Simulation summary

Co2Cu in P-3m1 (-1.5% biaxial strain in the (0001) plane) was studied in PBEsol, where its unit-cell edge length a equals 2.428 Å, its c equals 6.160 Å, its D<sub>calc</sub> equals 9.582 g/cc, its mean nearest-neighbour distance equals 2.400 Å, its minimum first-shell distance around Co equals 2.387 Å and its longest center-to-vertex distance in the Co coordination polyhedron equals 2.536 Å. In4AlN5 in I4/mmm was studied in SevenNet-0 (machine-learned potential), where its bulk modulus K equals 178 GPa. body-centered cubic V was studied in RPBE, where its DOS within ~0.2 eV of E<sub>F</sub> equals 1.839 states/eV per atom and its avg. Fermi velocity v<sub>F</sub> equals 3.776 10⁵ m/s. Within HSE06@PBE, orthorhombic CsAuSe in Cmcm, orthorhombic (+2.4% axial strain in the [100] direction) is found to have a computed electronic band gap of 2.58 eV. Within PBEsol, tetragonal PtSe in P4<sub>2</sub>/mmc, tetragonal is found to have a DOS within ~0.2 eV of E<sub>F</sub> of 0.137 states/eV per atom. Within PBEsol, 10H-SiC in P3m1 (at 5 GPa) is found to have a computed electronic band gap of 1.89 eV. In the lab, SiC (4H, P63mc) at ambient pressure shows a band gap of 3.27 eV (298 K). trigonal YGaN<sub>2</sub> in P3m1, trigonal was studied in PBEsol, where its C<sub>33</sub> equals 179.5 GPa, its C<sub>44</sub> equals 30.04 GPa, its Voigt-Reuss-Hill Poisson ratio ν<sub>VRH</sub> equals 0.368, its aggregate compressional wave velocity V<sub>P</sub> equals 5.804 km/s, its transverse elastic wave velocity in the polycrystal equals 2.650 km/s and its Debye temperature Θ<sub>D</sub> from the average sound velocity equals 363.6 K. orthorhombic PdCuSn<sub>8</sub> in C222, orthorhombic (-2.4% axial strain in the [100] direction) was studied in PBE (remark: doubtful), where its elastic strain energy equals 1.907 meV/atom. monoclinic ordered Hf<sub>0.75</sub>Zr<sub>0.25</sub>Se<sub>2</sub> in C2/m, monoclinic (P-3m1 configuration) was studied in r²SCAN+D3(BJ), where its average volume per atom equals 25.2 A^3/atom. tetragonal CsRbSCl<sub>6</sub> in P4<sub>2</sub>/mmc, tetragonal was studied in WC (remark: doubtful), where its reciprocal of the direction-averaged inverse hole effective mass equals 2.039 m_e. Within rev-vdW-DF2, trigonal SnPd<sub>4</sub>Te<sub>5</sub>Se<sub>5</sub> in P3m1, trigonal (-0.75% axial strain in the [1-100] direction) is found to have a computed electronic band gap of 0.00 eV. Within CHGNet 0.3.0 (machine-learned potential), rhombohedral ZrMoC<sub>2</sub> in R-3m, rhombohedral (-2.4% axial strain in the [0001] direction) is found to have an average volume per atom of 11.6 A^3/atom. Within PET-MAD-S 1.6 (machine-learned potential), tetragonal TaTe<sub>4</sub> in P4/mcc, tetragonal ((001) plane strained biaxially by -1.2%) is found to have a lowest zone-center optical phonon frequency (negative if imaginary) of 56.72 cm-1. Within WC, cubic LiPdSn<sub>2</sub> in Fm-3m, cubic is found to have an average volume per atom of 19.0 A^3/atom. Within r2SCAN, orthorhombic Ba<sub>3</sub>SrV<sub>4</sub>O<sub>12</sub> in Pmmm, orthorhombic is found to have a largest local spin magnetic moment μ<sub>spin</sub> of 1.130 Bohr magnetons. Within GFN1-xTB (tight binding), rhombohedral ordered Ge<sub>0.2</sub>Si<sub>0.8</sub>C in R3m, rhombohedral is found to have an average volume per atom of 11.5 A^3/atom. TlBiSe2 in R-3m (at 3 GPa) was studied in r2SCAN, where its computed smallest direct gap equals 0.212 eV. hexagonal CdMgPF in P-6m2, hexagonal was studied in PW91, where its m<sub>e</sub>* equals 0.23 m_e. Sr2PtO2S2 in I4/mmm was studied in PBEsol, where its formation energy equals -1.56 eV per atom. monoclinic CrCoB<sub>8</sub> in C2/m, monoclinic was studied in PW91 (remark: doubtful: it includes the strain energy of another functional's geometry), where its formation energy equals -0.13 eV per atom. cubic CuTi in Pm-3m, cubic (constrained to the CuZr lattice) was studied in PBEsol (remark: doubtful), where its DOS within ~0.2 eV of E<sub>F</sub> equals 0.883 states/eV per atom and its near-E<sub>F</sub> spin polarization equals 1.50 %. Within Stillinger-Weber (force field), monoclinic ordered Hg<sub>0.5</sub>Zn<sub>0.5</sub>S in Cm, monoclinic is found to have an average volume per atom of 22.4 A^3/atom. Within PBE, Ba2ZrNbO6 in Fm-3m (remark: without LO-TO splitting) is found to have a maximum zone-center phonon frequency (no LO-TO splitting) of 720 cm-1. rhombohedral ordered AlP<sub>0.5</sub>Sb<sub>0.5</sub> in R3m, rhombohedral ((0001) plane strained biaxially by +2%) was studied in PET-OMat-S (machine-learned potential), where its elastic strain energy equals 7.918 meV/atom and its average in-plane stress (tensile positive) equals 2.474 GPa. trigonal SnCdHgSe<sub>3</sub> in P3m1, trigonal was studied in LDA (remark: doubtful: the gap is so narrow that the bands may be inverted), where its m<sub>e</sub>* equals 0.15 m_e. Within PET-OMAD-S (machine-learned potential), zinc-blende GaSb (uniaxial strain ∥ [111]: +3%, transverse dimensions constant) is found to have an elastic strain energy of 7.183 meV/atom and a uniaxial stress (tension positive) of 2.650 GPa. rhombohedral K<sub>4</sub>ZnAsP in R3m, rhombohedral (uniaxial strain ∥ [11-20]: +3%, transverse dimensions constant) was studied in r2SCAN, where its mean nearest-neighbour distance equals 2.866 Å, its minimum first-shell distance around Zn equals 2.195 Å and its longest center-to-vertex distance in the Zn coordination polyhedron equals 2.292 Å. Within LDA, In2Si2O7 in C2/m (+3% biaxial strain in the (100) plane) is found to have an average volume per atom of 12.1 A^3/atom. In the lab, unstrained In2Si2O7 (C2/m) shows a volume of 11.89 Å³/atom (300 K, diffraction). Within PBEsol, rhombohedral ordered Sc<sub>0.5</sub>In<sub>0.5</sub>N in R-3m, rhombohedral is found to have an ε(0) of 42.6. Within LDA, cubic ordered PbTe<sub>0.75</sub>Se<sub>0.25</sub> in P-43m, cubic is found to have a formation energy of -0.09 eV per atom. Within PBEsol, monoclinic FePtNi<sub>2</sub> in P2/m, monoclinic is found to have a net magnetization of 1.09 μ_B/atom. Within PBE+U, cubic Li<sub>6</sub>Eu<sub>6</sub>As<sub>17</sub> in I-43m, cubic is found to have a largest local spin magnetic moment μ<sub>spin</sub> of 6.710 Bohr magnetons.